DFT results

Calculations on tetragonal Ge2Si (I41/amd, #141) with PET-MAD-S 1.6 (machine-learned potential) yield a V/N of 21.8 Å³ per atom.
Calculations on monoclinic Ca4Cd2AsPSb2 (Cm, #8) with GGA-PBEsol yield a V/N of 26.5 Å³ per atom.
With HSE, we obtain for monoclinic CsRbHOCl (Cm, #8) a V/N of 27.7 Å³ per atom.
Calculations on monoclinic Nb4Pd7Pt5 (Cm, #8) with BEEF-vdW yield a V/N of 16.0 Å³ per atom.
Calculations on cubic HfCoNiIn (F-43m, #216) with r²SCAN (remark: doubtful) yield a V/N of 15.3 Å³ per atom.
Calculations on monoclinic Sc2Zr2Se3S3 (Pm, #6) with SevenNet-0 (machine-learned potential) yield a V/N of 23.6 Å³ per atom.
With PET-MAD-S 1.6 (machine-learned potential), we obtain for tetragonal RhPt5 (P4/mmm, #123) a V/N of 15.1 Å³ per atom.
With GGA-PBEsol, we obtain for B-Nb2O5 a V/N of 12.0 Å³ per atom. As measured, Nb2O5 (C2/c) has a volume of 11.91 Å³/atom (diffraction).
With r²SCAN+rVV10, we obtain for rhombohedral MoW3Cr9 (R3m, #160) a V/N of 12.8 Å³ per atom.
With HSE, we obtain for trigonal MgPb2SSe2 (P3m1, #156) a V/N of 25.4 Å³ per atom.
Calculations on tetragonal SnS (P4/nmm, #129) with r²SCAN (remark: doubtful: it relaxed to a cell whose proportions differ from the given one's by over 8%) yield a V/N of 26.7 Å³ per atom. In the lab, SnS (Pnma) shows a volume of 24.19 Å³/atom (diffraction).
With r²SCAN, we obtain for rhombohedral YMoW3Cu3O12 (R-3, #148) a V/N of 10.9 Å³ per atom.
Calculations on monoclinic CoAu3Cu2Sn6 (C2/m, #12) with GGA-PBEsol yield a V/N of 19.9 Å³ per atom.
With SevenNet-0 (machine-learned potential), we obtain for monoclinic Sr4CdCuP2As2 (Cm, #8) a V/N of 27.8 Å³ per atom.
Calculations on IrRh3P8 (P1) with r²SCAN yield a V/N of 15.1 Å³ per atom.
With PET-OMat-S (machine-learned potential), we obtain for monoclinic Co2Ni3Cu2 (Cm, #8) a V/N of 11.1 Å³ per atom.
With r²SCAN+rVV10, we obtain for tetragonal Mn2NiPd (P4/mmm, #123) (remark: doubtful: it relaxed to a cell whose proportions differ from the given one's by over 8%) a V/N of 13.7 Å³ per atom.
With r²SCAN, we obtain for Hf2TiMoN2 (Amm2) a V/N of 13.7 Å³ per atom.
With r²SCAN, we obtain for Ba2Hf3O8 (C2/m) a V/N of 16.3 Å³ per atom.
Calculations on Nb4Mn4Ru4AlGa3 (P-43m) with GGA-PBEsol yield a V/N of 13.7 Å³ per atom.
Calculations on monoclinic AgHg2GaS2Se2 (Cm, #8) with BEEF-vdW yield a V/N of 27.3 Å³ per atom.
With PET-OMat-S (machine-learned potential), we obtain for monoclinic Cu2AgZn4 (C2/m, #12) (remark: doubtful) a V/N of 14.7 Å³ per atom.
With GGA-PBEsol, we obtain for PtPdNi2 (R-3m) a V/N of 12.9 Å³ per atom.
Calculations on hexagonal YAsO4 (P6222, #180) with HSE yield a V/N of 22.8 Å³ per atom. In experiments on YAsO4 (I41/amd), the volume is 12.40 Å³/atom (diffraction).